DFT results

DD-RSH-CAM predicts that tetragonal Pb4Sn2SiO8 (I-4m2) has a calculated electronic band gap of 2.9 eV. HSE06 predicts that tetragonal HfSiO4 (I41/amd) (+1% uniaxial strain along [001]) has a calculated electronic band gap of 7.2 eV. When unstrained HfSiO4 (amorphous) is measured, the band gap is 6.0 eV. HSE06@PBE gives half-Heusler ZnLiN (-1% uniaxial strain along [111]) a calculated electronic band gap of 1.9 eV. Experiment gives unstrained ZnLiN (F-43m) a band gap of 1.91 eV (at an unstated temperature). PBEsol+D3(BJ) predicts that tetragonal AuCl (I41/amd) has a calculated electronic band gap of 1.8 eV. HSE06 gives Ga4AlP4Sb (Imm2) (-1% biaxial strain in the (001) plane) a calculated electronic band gap of 1.3 eV. PBE0 predicts that monoclinic AlKS2 (C2) has a calculated electronic band gap of 5.1 eV. rev-vdW-DF2 gives cubic ordered Ta0.5Nb0.5V2 (F-43m) a calculated electronic band gap of 0.0 eV. HSE12s gives tetragonal Zn2MgMo (P4/mmm) (on the lattice of MoAgZn2) a calculated electronic band gap of 0.0 eV. optB86b-vdW gives orthorhombic AlB2PAs2 (Imm2) (+1% uniaxial strain along [010]) a calculated electronic band gap of 0.7 eV. LDA gives rhombohedral BiSeBr (R3m) a calculated electronic band gap of 1.1 eV. Experimentally, BiSeBr (Pnma) has a band gap of 1.5 eV (experimental value quoted from Springer Materials). r2SCAN predicts that tetragonal Hf2Lu2O5Se2 (I4/mmm) (on the lattice of La2Hf2O5Se2) has a calculated electronic band gap of 2.6 eV. PBEsol+SOC gives 1T-VS2 (+2.25% shear strain between [11-20] and [0001]) a calculated electronic band gap of 0.0 eV. HSEsol predicts that orthorhombic VCu2Te2S2 (Cmm2) has a calculated electronic band gap of 0.0 eV. TM predicts that NbCoMo4 (Cmmm) has a calculated electronic band gap of 0.0 eV. HSE12s predicts that orthorhombic SnCSi (Imm2) has a calculated electronic band gap of 0.0 eV. HSE06 predicts that monoclinic YRb2SbTe4 (P2/m) (on the lattice of K2YSbTe4) has a calculated electronic band gap of 1.7 eV. PBEsol predicts that orthorhombic CuMg (Cmcm) has a calculated electronic band gap of 0.0 eV. r2SCAN predicts that tetragonal SnPt2Co (P4/mmm) (on the lattice of RhPt2Sn) has a calculated electronic band gap of 0.0 eV. HSE06 gives Ti3Al3Si2C4 (P-3m1) a calculated electronic band gap of 0.0 eV. sX-LDA gives In2Al2PSb3 (R3m) a calculated electronic band gap of 0.0 eV. PBEsol gives hcp Fe (-0.75% biaxial strain in the (11-20) plane) a calculated electronic band gap of 0.0 eV. In the lab, unstrained Fe (Im-3m) shows a band gap of 0 eV (a metal, no gap). GW (G0W0@r2SCAN) predicts that rhombohedral ordered MgS0.5Te0.5 (R-3m) has a calculated electronic band gap of 1.5 eV. HSE06 predicts that tetragonal SnZn2SiAs4 (I-4) has a calculated electronic band gap of 1.3 eV. PBEsol gives monoclinic BiAu2In (Pm) (at 8 GPa) a calculated electronic band gap of 0.0 eV. HISS gives orthorhombic GeO2 (Pna21) a calculated electronic band gap of 7.0 eV. Measurements on GeO2 (rutile, P42/mnm) find a band gap of 4.6 eV (single crystal, spectroscopic ellipsometry). LAK gives orthorhombic Sn2Pb2CdTe5 (Imm2) a calculated electronic band gap of 0.0 eV. HSE06+D3(BJ) gives VSe2 (R3m) (at 3 GPa) (remark: doubtful) a calculated electronic band gap of 0.2 eV. WC predicts that cubic Cu2Ba (Fd-3m) (on the lattice of BaPd2) has a calculated electronic band gap of 0.0 eV. r2SCAN predicts that tetragonal Ga2Fe2YC (P4/mmm) (+3% biaxial strain in the (001) plane) has a calculated electronic band gap of 0.0 eV. LDA (VWN) gives SnS (Cmc21) a calculated electronic band gap of 0.8 eV. Experimentally, SnS (orthorhombic, Pnma) has a band gap of 1.1 eV (approximate). r2SCAN predicts that wurtzite InN (P63mc) (-4.5% biaxial strain in the (10-10) plane, other dimensions held) has a calculated electronic band gap of 0.3 eV. In experiments on unstrained InN (P63mc), the band gap is 0.7 eV (photoluminescence). PBEsol gives hexagonal AuAgNa2Te2 (P-6m2) a calculated electronic band gap of 0.0 eV.